{"compound": "CoPdOS", "space_group": "R3m", "system": "-1.2% uniaxial strain along [0001]", "method": "AM05", "remark": "doubtful", "density of states within about 0.2 eV of the Fermi level [states/eV per atom]": 0.407}
{"compound": "Ir2Cu", "space_group": "Fm-3m", "method": "PBEsol", "volume [Å³/atom]": 14.8}
{"compound": "NiCo7Si8", "space_group": "R3", "system": "-0.75% biaxial strain in the (0001) plane", "method": "PBEsol", "lattice constant a [Å]": 6.161, "lattice constant c [Å]": 15.34, "density [g/cm³]": 6.875, "mean distance to the nearest neighbour [Å]": 2.294, "shortest distance from Co to its first shell of neighbours [Å]": 2.283, "longest distance from Co to its first shell of neighbours [Å]": 2.716}
{"compound": "MnTe2O6", "space_group": "P21/c", "method": "r2SCAN", "largest spin moment on one atom [μB]": 2.880}
{"compound": "Ti2Nb3VN6", "space_group": "Cm", "system": "-2% biaxial strain in the (001) plane", "method": "PET-OMat-S (machine-learned potential)", "volume [Å³/atom]": 10.0}
{"compound": "α-Sn", "system": "at 6 GPa", "method": "LDA", "density of states at the Fermi level [states/eV per atom]": 0.025}
{"compound": "KCoSbO4", "space_group": "R-3", "method": "PBE+U", "magnetic moment [μB/atom]": 0.43}
{"compound": "Al2NiCo", "space_group": "P4/mmm", "method": "PET-OMAD-S (machine-learned potential)", "lowest optical phonon at the zone centre (negative if imaginary) [cm⁻¹]": 181.0}
{"compound": "Ruddlesden-Popper Ba2ZrO4", "space_group": "I4/mmm", "method": "SCAN", "volume [Å³/atom]": 17.0, "measured": "volume 17.16 Å³/atom (diffraction)"}
{"compound": "NiCoMo2P2", "space_group": "P-62m", "system": "at 1.5 GPa", "method": "PBE", "volume [Å³/atom]": 12.2}
{"compound": "In2GaAlO6", "space_group": "Cm", "method": "HSE06@PBE", "theoretical smallest direct gap [eV]": 3.619}
{"compound": "NiMgO2", "space_group": "C2/m", "method": "PBEsol", "remark": "not the ground state", "volume [Å³/atom]": 9.1}
{"compound": "HfRbCsF6", "space_group": "P3m1", "method": "PET-MAD-S 1.6 (machine-learned potential)", "shear modulus (Hill average) [GPa]": 13.26, "Young's modulus (Hill average) [GPa]": 34.27, "elastic constant C11 [GPa]": 48.08, "elastic constant C12 [GPa]": 21.64, "elastic constant C13 [GPa]": 18.09, "elastic constant C33 [GPa]": 37.69}
{"compound": "PtIr", "space_group": "P4/mmm", "method": "AM05", "density of states within about 0.2 eV of the Fermi level [states/eV per atom]": 1.371, "mean Fermi velocity [10⁵ m/s]": 4.576}
{"compound": "Ge4N4OS", "space_group": "Cm", "system": "+2% uniaxial strain along [010]", "method": "HSE06@PBE", "theoretical band gap [eV]": 4.03}
{"compound": "MoTi", "space_group": "Pm-3m", "method": "PBE", "density of states within about 0.2 eV of the Fermi level [states/eV per atom]": 1.776, "mean Fermi velocity [10⁵ m/s]": 4.095, "Drude plasma energy (mean over directions) [eV]": 8.332, "resistivity times mean free path, ρλ (mean over directions) [10⁻¹⁶ Ω m²]": 3.723}
{"compound": "Sc2PtNi2Si2", "space_group": "Pbam", "method": "PBE", "lattice constant a [Å]": 5.940, "lattice constant b [Å]": 8.581, "lattice constant c [Å]": 4.066}
{"compound": "Ru2TaTi", "space_group": "P4/mmm", "system": "+1% biaxial strain in the (001) plane", "method": "r2SCAN", "mean Fermi velocity [10⁵ m/s]": 3.174, "energy relative to the unstrained cell [meV/atom]": 1.262, "mean in-plane stress, positive in tension [GPa]": 1.811}
{"compound": "Zn5FeO6", "space_group": "Cm", "method": "PBE", "volume [Å³/atom]": 12.4}
{"compound": "NbO2", "space_group": "I41/a", "method": "r2SCAN", "lattice constant a [Å]": 9.686, "lattice constant c [Å]": 5.991, "density [g/cm³]": 5.905, "mean distance to the nearest neighbour [Å]": 1.952, "shortest distance from O to its first shell of neighbours [Å]": 1.924, "longest distance from O to its first shell of neighbours [Å]": 2.180, "measured": "NbO2 (tetragonal, I41/a): density 5.9 g/cm³ (theoretical density)"}
{"compound": "Ba2TiSnO6", "space_group": "Pmm2", "system": "+1% biaxial strain in the (010) plane", "method": "PET-OMat-S (machine-learned potential)", "energy relative to the unstrained cell [meV/atom]": 1.884, "mean in-plane stress, positive in tension [GPa]": 2.104}
{"compound": "Sb2Te3", "system": "2D form, +4% uniaxial strain in its plane, at right angles to a shortest lattice vector", "method": "LDA", "electron effective mass [m_e]": 0.10}
{"compound": "ordered Mg0.5Zn0.5Bi2O6", "space_group": "Pm", "system": "+1.6% biaxial strain in the (001) plane, other dimensions held", "method": "PBEsol", "mean distance to the nearest neighbour [Å]": 2.097, "shortest distance from Bi to its first shell of neighbours [Å]": 2.082, "longest distance from Bi to its first shell of neighbours [Å]": 2.200}
{"compound": "NiFeBr4", "space_group": "C2/m", "method": "vdW-DF-cx", "magnetic moment [μB/atom]": 1.00}